Calculated properties

When the (111) surface of LiCaYMgS4 (P2/m) is calculated with r2SCAN+rVV10, the ionization potential is 5.4 eV.
When the (100) surface of Tm2Te3 (Fddd) is calculated with r2SCAN (remark: 4f levels left out), the ionization potential is 5.3 eV.
When a SbSeBr(0001) slab (P321, trigonal) is calculated with r2SCAN+D4, the ionization potential is 6.2 eV.
We ran r2SCAN on an Y2MoN4(010) slab (Pnma, orthorhombic) and found that its ionization potential is 3.5 eV.
We ran r2SCAN+rVV10 on a Ca3In2S4(0001) slab (P-3m1, trigonal) and found that its ionization potential is 5.7 eV.
We ran r2SCAN+rVV10 on a ZnAlSbSe(11-20) slab (R3m, rhombohedral) and found that its ionization potential is 5.2 eV.
When the (11-20) surface of Mg2TeSe (R3m) is calculated with r2SCAN, the ionization potential is 6.0 eV.
When the (11-20) surface of Al2SbAs (R3m) is calculated with r2SCAN+rVV10, the ionization potential is 5.2 eV.
When a GdScO2(01-12) slab (R-3m, rhombohedral) is calculated with r2SCAN, the ionization potential is 2.9 eV.
We ran r2SCAN on a pseudowollastonite-type YSiO2N(10-1) slab (C2/c, monoclinic) and found that its ionization potential is 6.3 eV.
When a Rb2NiTe2(110) slab (C2/m, monoclinic) (spin-unpolarized) is calculated with r2SCAN+rVV10, the ionization potential is 2.9 eV.
When a Cs12Ag6Bi5AuCl36(13-1) slab (C2/m, monoclinic) is calculated with r2SCAN, the ionization potential is 5.6 eV.
When the (010) surface of BiTaO4 (Pnna) is calculated with r2SCAN, the ionization potential is 5.6 eV.
We ran r2SCAN on an ordered Ge0.2Si0.8C(210) slab (I-4, tetragonal) and found that its ionization potential is 5.5 eV.
When the (010) surface of Al5As3S3 (Pmc21) is calculated with r2SCAN+rVV10, the ionization potential is 6.3 eV.
When a SnI2(0001) slab (P-3m1, trigonal) is calculated with r2SCAN+rVV10, the ionization potential is 6.0 eV. Experiment gives SnI2 (C2/m) an ionisation energy of 5.64 eV (film, UPS).
We ran r2SCAN+U on the (001) surface of Fe9O10 (P-1) and found that its ionization potential is 4.6 eV.
When a SiS2(110) slab (I-42d, tetragonal) is calculated with r2SCAN, the ionization potential is 6.6 eV.
When the (001) face of zavaritskite (BiOF) is calculated with r2SCAN+D4, the ionization potential is 7.0 eV.
When a Zn2(NH2)F3(001) slab (Pmmn, orthorhombic) is calculated with r2SCAN, the ionization potential is 6.1 eV.
We ran r2SCAN+rVV10 on a Tl2CdGeTe4(110) slab (I-42m, tetragonal) and found that its ionization potential is 4.5 eV.
We ran r2SCAN on the (10-10) surface of Ge2SiN4 (R-3) and found that its ionization potential is 5.4 eV.
When a CsScAl4CTe2Se4(100) slab (I-4m2, tetragonal) is calculated with r2SCAN, the ionization potential is 5.7 eV.
We ran r2SCAN on a Na5In2Ga3O10(151) slab (C2/m, monoclinic) and found that its ionization potential is 5.2 eV.